Formula; Space group; Case; Theory; Remark; Result; lab value
Co2PtPd2Ni3; Pmm2, No. 25; +3% shear strain between [001] and [100]; PBEsol; -; net magnetization 0.88 Bohr magnetons per atom; -
LaScAl2O6; P-3m1; -; MACE-MPA-0+D3(BJ) (machine-learned potential); -; lowest zone-center optical phonon frequency (negative if imaginary) 107.2 1/cm; -
Hg3P2; Ia-3; -; PBEsol; -; average DOS within approximately ±0.4 eV of the Fermi level 0.152 states/eV per atom; -
Cs3BiSbCl9; P3m1, No. 156; -; PET-OMat-S (machine-learned potential); without LO-TO splitting; highest-frequency Γ mode without LO–TO splitting 289 1/cm; -
ordered In0.5Al0.5Bi; Pmmm, No. 47; -; PBEsol+D3; -; "average DOS within approximately ±0.2 eV of the Fermi level 0.444 states/eV per atom; Fermi-surface average of v_F 9.712 10⁵ m/s"; -
ordered Na0.5Li0.5S; P3m1, No. 156; +1.5% biaxial strain in the (0001) plane; PBE+D3(BJ); doubtful: the differences between the cells may be largely numerical noise or rounding; electron band mass 0.57 m_0; -
NaBiTe2; P3m1, No. 156; -; PBE; -; E_f -0.41 eV per atom; -
Zr3Nb2N5; R-3m, No. 166; -; r2SCAN; -; computed E_g 0.00 eV; -
LiInSn2O6; R3, No. 146; -; PBEsol; -; "mass per unit volume 6.309 g cm⁻³; ⟨d_NN⟩ 2.057 Å; lattice parameter a 5.353 Å; lattice constant c 14.48 Å; average of the 6 shortest interatomic distances from the Sn site 2.088 Å"; -
Sr2TiNbO6; P4/mmm; -1.2% uniaxial strain along [001]; PET-MAD-S 1.6 (machine-learned potential); -; average volume per atom 12.5 Å³ per atom; -
Ca3VN3; Cmcm, No. 63; -; WC; -; average volume per atom 15.5 Å³ per atom; volume 16.04 Å³/atom (diffraction)
Na3InF6 (sodium hexafluoroindate); Fm-3m, No. 225; at 20 GPa; MACE-MPA-0+D3(BJ) (machine-learned potential); -; average volume per atom 12.0 Å³ per atom; -
TiNbSi4; Pmma; -; r2SCAN; -; average DOS within approximately ±0.4 eV of the Fermi level 0.330 states/eV per atom; -
W6IrPt; P4/mmm, No. 123; -; PBEsol; -; "mass per unit volume 20.18 g cm⁻³; ⟨d_NN⟩ 2.782 Å; lattice parameter a 3.943 Å; lattice constant c 7.885 Å; average of the 12 shortest interatomic distances from the Ir site 2.783 Å"; -
Li2GdIn; Fm-3m, No. 225; -; PET-OMat-S (machine-learned potential); -; E_f -0.32 eV per atom; -
Sr2WO5; Pnma; -; MACE-MPA-0 (machine-learned potential); -; average volume per atom 14.4 Å³ per atom; -